DFT results

When rhombohedral NaIrS2 (R-3m) is calculated with PBEsol (remark: without LO-TO splitting), the highest zone-center phonon is 343 cm-1.
When tetragonal Cu2ZnGeTe4 (I-42m) (uniaxially strained by +0.75% along [100]) is calculated with r²SCAN (remark: without LO-TO splitting), the highest zone-center phonon is 222 cm-1.
We ran PET-OMAD-S+D3(BJ) (machine-learned potential) on orthorhombic In5AsSb4 (Imm2) (remark: without LO-TO splitting) and found that its highest zone-center phonon is 217 cm-1.
When Bi4Te3 (R-3m) is calculated with MACE-MPA-0+D3(BJ) (machine-learned potential) (remark: without LO-TO splitting), the highest zone-center phonon is 148 cm-1.
When tetragonal TaIr2Cu (I4/mmm) (biaxially strained by -1.6% in the (001) plane) is calculated with PBEsol (remark: without LO-TO splitting), the highest zone-center phonon is 204 cm-1.
We ran PBEsol on B-V2O5 (C2/c) (remark: without LO-TO splitting) and found that its highest zone-center phonon is 944 cm-1. In the lab, V2O5 (layered V2O5 (PDF 41-1426), Pmmn) shows a highest zone-centre phonon of 996 cm⁻¹ (powder, operando Raman spectroscopy).
We ran PBEsol on orthorhombic Ga6As5Sb (Pmm2) (remark: without LO-TO splitting) and found that its highest zone-center phonon is 264 cm-1.
When TlPbI3 (I4/mcm) is calculated with PBEsol (remark: without LO-TO splitting), the highest zone-center phonon is 124 cm-1.
We ran PBEsol on orthorhombic Cd4ZnS4Te (Imm2) (remark: without LO-TO splitting) and found that its highest zone-center phonon is 284 cm-1.
We ran PBEsol on monoclinic SnSi3 (P2/m) (remark: without LO-TO splitting) and found that its highest zone-center phonon is 466 cm-1.
When monoclinic Ga5P3As2 (Cm) (at 3 GPa) is calculated with r²SCAN (remark: without LO-TO splitting), the highest zone-center phonon is 390 cm-1.
We ran PBEsol on tetragonal Ta4Cr3 (I4/mmm) (lattice parameters set to Ta4Mo3 values) (remark: without LO-TO splitting) and found that its highest zone-center phonon is 240 cm-1.